crystal & space group & case & functional & result & observed \\
\hline
Li$_{2}$MgHfSe$_{4}$ & P2/m & - & PET-OMAD-S+D3(BJ) (machine-learned potential) & formation energy -1.33 eV/atom & - \\
HfS$_{3}$ & P2$_{1}$/m & uniaxial [010] strain of -1.5% & r2SCAN+D3(BJ) & lattice constant a 5.101 Å; lattice constant b 3.530 Å; lattice constant c 8.990 Å; density 5.681 g/cm³; mean distance to the nearest neighbour 2.317 Å; shortest distance from Hf to its first shell of neighbours 2.564 Å & HfS3 (monoclinic ZrSe3-type, P21/m): a = 5.114, b = 3.608, c = 8.974 Å (powder XRD, on the paper's own axes); unstrained HfS3 (P21/m): density = 5.7 g/cm³ \\
Co2AgAl & P3m1 & +1% uniaxial strain along [1-100] & AM05 & magnetic moment 0.80 μB/atom & - \\
K2Sn2PSb & P3m1 & - & MS2 & formation energy -0.33 eV/atom & - \\